DFT results

the Rh-Ir compound Rh₃Ir (space group Pm3̄m) (+3% uniaxial strain along [001]) was studied in DFT (PBEsol), where its calculated band gap equals 0.00 eV.
Cd4SeSPo2 (space group I-4) was studied in DFT (PBEsol), where its lowest zone-centre optic mode frequency (negative when imaginary) equals 29.25 cm^-1.
Al₅Sb₃Se₃ (space group Pmm2) was studied in DFT (PBEsol), where its me* equals 0.20 m₀.
Within DFT-LDA, rock-salt CaTe (space group Fm3̄m) (at 1.5 GPa) is found to have a direction-averaged optical dielectric constant of 6.956, a directionally averaged long-wavelength refractive index of 2.638 and a double refraction (ne − no) of 0.000.
Within PET-OMAD-S (machine-learned potential), Li2GeSe2Te (space group Imm2) is found to have an average volume per atom of 25.1 Å³ per atom.
Hg₂Zn₂SSe₂Te (space group Pmm2) was studied in DFT (r2SCAN) (remark: doubtful), where its hole eff. mass (directional harmonic avg.) equals 0.101 m₀.
Within PET-MAD-S 1.6 (machine-learned potential), the zinc indium nitride Zn₂InN (space group P6₃/mmc) is found to have an average volume per atom of 14.9 Å³ per atom.
SnLi₂SSe₂ (space group Imm2) was studied in DFT-LDA, where its calculated band gap equals 0.57 eV.
Within EAM (force field), the Ni-Au-Ag compound NiAu₄Ag (space group P4/mmm) (+3% shear strain between [100] and [001]) (remark: without LO-TO splitting) is found to have a highest optical phonon frequency at Γ of 194 cm^-1.
Within HSE12s, the Zr-Mo-Au compound Zr₂MoAu (space group Fm3̄m) is found to have a DOS within ~0.2 eV of EF of 0.749 states/eV per atom and a Fermi velocity averaged over the Fermi surface of 3.993 10⁵ m/s.
Within DFT (r2SCAN), MgC2 (space group P42/mnm) (-0.5% biaxial strain in the (001) plane) is found to have a lowest zone-centre optic mode frequency (negative when imaginary) of -112.5 cm^-1, a direction-averaged optical dielectric constant of 3.921, a directionally averaged long-wavelength refractive index of 1.980 and a double refraction (ne − no) of -0.158.
the scandium gallium aluminum nitride ScGaAl₂N₄ (space group Cmmm) (+1.5% uniaxial strain along [100]) was studied in DFT (r2SCAN) (remark: without LO-TO splitting), where its highest optical phonon frequency at Γ equals 757 cm^-1.
Within DFT (r2SCAN), Ag₄TeS₇ (space group P1) is found to have an arithmetic mean of the Voigt and Reuss shear moduli of 11.28 GPa, an aggregate Young's modulus Y (VRH) of 30.21 GPa, a highest zone-center phonon frequency of the computed cell of 444.9 cm^-1, a Poisson's ratio (Voigt–Reuss–Hill average) of 0.339, a vL (polycrystal) of 3.115 km s⁻¹ and a transverse elastic wave velocity in the polycrystal of 1.536 km s⁻¹.
Within rVV10, WS2 (space group R-3m) is found to have an average volume per atom of 18.6 Å³ per atom. Experimentally, WS2 (R3m) has a volume of 17.74 Å³/atom (diffraction).
Within HSE12+SOC, the rubidium lithium vanadium oxide RbLi₂VO₄ (space group I4̄2m) (on the lattice of KLi2VO4) is found to have a calculated band gap of 5.79 eV.
Within DFT (r2SCAN), the Ti-Cd-Cu compound Ti₆Cd₂Cu (space group Fmmm) (+2.25% uniaxial strain along [010]) is found to have an average volume per atom of 17.2 Å³ per atom.
the In-Al compound InAl₅ (space group P4/mmm) was studied in optB88-vdW, where its DOS within ~0.2 eV of EF equals 0.455 states/eV per atom.
Within DFT (r2SCAN), the molybdenum nitride Mo₂N (space group P3̄1m) (on the lattice of Ta2N) is found to have a DOS within ~0.2 eV of EF of 0.647 states/eV per atom.
the Ba-Au-Sn compound BaAu₂Sn₂ (space group I4/mmm) was studied in AM05 (remark: doubtful: it relaxed to a cell whose proportions differ from the given one's by over 8%), where its average volume per atom equals 26.3 Å³ per atom. Experiment gives BaAu2Sn2 (P4/nmm) a volume of 25.76 Å³/atom (273 K, diffraction).
Hf3Zn2Sn (space group P4/mmm) was studied in LAK, where its average volume per atom equals 19.8 Å³ per atom.
Within DFT-LDA, V₂Na₂MgBaO₈ (space group P3̄) is found to have a formation energy of -2.88 eV/atom.
the La-Ni-Sn compound La₂Ni₂Sn (space group Immm) was studied in DFT (PBEsol), where its lowest zone-centre optic mode frequency (negative when imaginary) equals 91.08 cm^-1, its electron-phonon mass enhancement parameter λ equals 0.386 and its electron mean free path (EMFP) at 300 K equals 4.841 nm.
Ba4Cu2AsP (space group P2/m) was studied in HISS, where its calculated lowest direct bandgap equals 1.399 eV.
the lanthanum gallium selenide LaGaSe₂ (space group P2₁) was studied in PET-OMAD-S (machine-learned potential), where its arithmetic mean of the Voigt and Reuss shear moduli equals 28.87 GPa, its aggregate Young's modulus Y (VRH) equals 72.98 GPa, its Poisson's ratio (Voigt–Reuss–Hill average) equals 0.264, its vL (polycrystal) equals 3.780 km s⁻¹, its transverse elastic wave velocity in the polycrystal equals 2.141 km s⁻¹ and its θD^el equals 245.2 K.